DFT results

Formula & Space group & System & experiment & Functional & Remark & Result \\
\hline
Hf$_{2}$Ta & #164 & - & - & LDA & - & density of states within about 0.2 eV of the Fermi level 1.401 states/eV per atom \\
CdHgSeTe & #25 & ε$_{biax}$ = -3% in the (001) plane & - & PET-OMat-S (machine-learned potential) & - & energy relative to the unstrained cell 7.541 meV/atom; mean in-plane stress, positive in tension -1.222 GPa \\
Sr2HfTiO6 & P4/mmm & - & - & revPBE & doubtful: it includes the strain energy of another functional's geometry & formation energy -3.0 eV/atom \\
NbTi$_{3}$O$_{8}$ & #25 & - & - & PBEsol & - & longest distance from O to its first shell of neighbours 2.035 Å \\
Ba2Ag2PBi & P-6m2 & - & - & PBE+D3 & - & elastic constant C44 21.49 GPa \\
double perovskite Ba$_{2}$YNbO$_{6}$ & - & - & - & PET-OMat-S (machine-learned potential) & - & lowest optical phonon at the zone centre (negative if imaginary) -77.22 cm⁻¹ \\
cubic WO$_{3}$ & - & biaxially strained by +2.4% in the (001) plane, cell otherwise fixed & - & r2SCAN & - & energy relative to the unstrained cell 31.69 meV/atom; mean in-plane stress, positive in tension 14.80 GPa \\
AuNi2 & Immm & - & - & EAM (force field) & - & shear modulus (Hill average) 33.70 GPa; Young's modulus (Hill average) 93.00 GPa; Poisson's ratio (Hill average) 0.380; longitudinal speed of sound in a polycrystal 3.603 km/s; transverse speed of sound in a polycrystal 1.586 km/s; elastic Debye temperature 226.8 K \\
HfSiO$_{4}$ & #216 & - & - & PBE & - & computed smallest direct gap 4.964 eV \\
wurtzite SiC & - & - & band gap = 3.2 eV (2H) & PBE & - & computed band gap 2.3 eV \\
In$_{2}$GaAlN$_{4}$ & #7 & ε$_{biax}$ = -0.8% in the (001) plane & - & GFN1-xTB (tight binding) & - & volume 15 Å³/atom \\
Ga$_{3}$In$_{2}$N$_{5}$ & #166 & - & - & MACE-MPA-0 (machine-learned potential) & - & shear modulus (Hill average) 95.60 GPa; Young's modulus (Hill average) 245.2 GPa; elastic constant C11 329.7 GPa; elastic constant C12 134.5 GPa; elastic constant C13 96.19 GPa; elastic constant C33 379.8 GPa \\
LiInO$_{2}$ & #141 & - & band gap = 4.0 eV (tetragonal, powder, UV-vis diffuse reflectance) & HSE06@PBE & - & computed band gap 3.1 eV \\
BaCaPt3O8 & R3m & - & - & LDA & - & lattice constant a 6.324 Å; lattice constant c 15.70 Å; density 8.159 g/cm³; mean distance to the nearest neighbour 2.069 Å \\
TaMoSe$_{3}$Te & #156 & - & - & rev-vdW-DF2 & - & volume 22 Å³/atom \\
RbCuMnS$_{2}$ & #119 & ε$_{biax}$ = -1% in the (100) plane & - & SevenNet-l3i5 (machine-learned potential) & - & volume 22 Å³/atom \\
NiTa$_{2}$O$_{6}$ & #2 & ε$_{biax}$ = -1% in the (001) plane & unstrained NiTa2O6 (P42/mnm): volume = 11.33 Å³/atom (diffraction) & PBEsol & - & volume 12 Å³/atom \\
MoW$_{3}$S$_{6}$Se$_{2}$ & #8 & -0.8% [001] uniaxial strain & - & GFN1-xTB (tight binding) & doubtful & hole mass (harmonic mean over directions) 1.355 m_e \\
SnAl$_{3}$ & #65 & - & - & PBEsol & - & volume 19 Å³/atom \\
B$_{3}$NPAs & #156 & - & - & LDA & doubtful: the gap is so narrow that the bands may be crossed or inverted & computed smallest direct gap 0.019 eV \\
LuNbO$_{2}$ & #166 & - & - & MACE-MPA-0 (machine-learned potential) & without LO-TO splitting & highest zone-center phonon 384 cm-1 \\
Li2FeCl4 & Cmmm & - & - & PET-OMat-S (machine-learned potential) & without LO-TO splitting & highest zone-center phonon 330 cm-1 \\
GeBi$_{2}$Sb$_{2}$I$_{2}$ & #166 & - & - & vdW-DF-cx & doubtful: the gap is so narrow that the bands may be inverted & electron effective mass 0.06 m_e \\
NbF5 & I4/m & - & - & RPBE & - & computed band gap 4.5 eV \\